First-principles data

compound & symmetry & system & theory & remark & result & measured \\
\hline
Mg3ZnF8 & Cmmm & - & DFT (PBE) & doubtful & hole conductivity effective mass (directional harmonic mean) 2.034 m0 & - \\
ordered Al₀.₆₂₅Ga₀.₃₇₅Te₀.₅Se₀.₅ & - & sheet, both in-plane lattice constants changed by -1.6% & DFT (PBEsol) & doubtful & EA 3.9 eV & - \\
trigonal ordered CdSe₀.₅Te₀.₅ & P3m1, no. 156 & +3% (0001) biaxial strain & DFT (PBEsol) & - & lattice parameter a 4.566 Å; c-axis length 7.075 Å; density ρ 5.607 g/cm^3; ⟨d_NN⟩ 2.701 Å; min. Se–1NN distance 2.642 Å; distance from selenium to the furthest atom in its first coordination sphere 2.723 Å & - \\
cubic Ba₂ZrSnO₆ & Fm3̄m, no. 225 & lattice fixed to that of Ba₂TiSnO₆ & DFT (PBEsol) & without LO-TO splitting & maximum zone-center phonon frequency (no LO-TO splitting) 870 1/cm & - \\
tetragonal La₂YAlO₆ & P4/mmm, no. 123 & - & r2SCAN meta-GGA & - & calculated VBM–CBM gap 2.3 eV & - \\
ferroelectric orthorhombic ZrO₂ & - & +3% equibiaxial strain in (100), other strain components zero & PBEsol+D3(BJ) & - & ⟨ε_∞⟩ 5.556; direction-averaged n(0) 2.357 & unstrained ZrO2 (cubic, Fm-3m): refractive index 2.17; unstrained ZrO2 (phase not stated): electronic permittivity 4.8 (from refractive index squared) \\
orthorhombic ZnSnO₂ & Imma, no. 74 & - & MACE-MPA-0+D3(BJ) (machine-learned potential) & without LO-TO splitting & maximum zone-center phonon frequency (no LO-TO splitting) 530 1/cm & - \\
monoclinic ZnV₂O₆ & C2, no. 5 & +2.25% equibiaxial strain in (001), other strain components zero & DFT (PBE) & doubtful: the k-points may have missed a band edge, or a crossing of bands & conduction-band effective mass 4.07 m0 & - \\
alpha-Fe & - & +3% (001) biaxial strain & DFT-LDA & - & calculated VBM–CBM gap 0.0 eV & unstrained Fe (Im-3m): band gap 0 eV (a metal, no gap) \\
WMoSe4 & - & sheet & Stillinger-Weber (force field) & without LO-TO splitting & maximum zone-center phonon frequency (no LO-TO splitting) 392 1/cm & - \\
LaLuO3 & P3m1 & +2% uniaxial strain along [0001], other dimensions held & PBE0@PBE & doubtful: the k-points may have missed a band edge, or a crossing of bands & calculated VBM–CBM gap 6.8 eV & LaLuO3 (Pnma): optical gap 5.6 eV (at an unstated temperature, on a single crystal) \\
beta-NiAl & - & under 4 GPa & DFT (PBE) & - & density of states N(E) averaged over approximately E_F ± 0.2 eV 0.401 states/eV per atom; average electron speed at the Fermi level 7.497 10⁵ m/s & - \\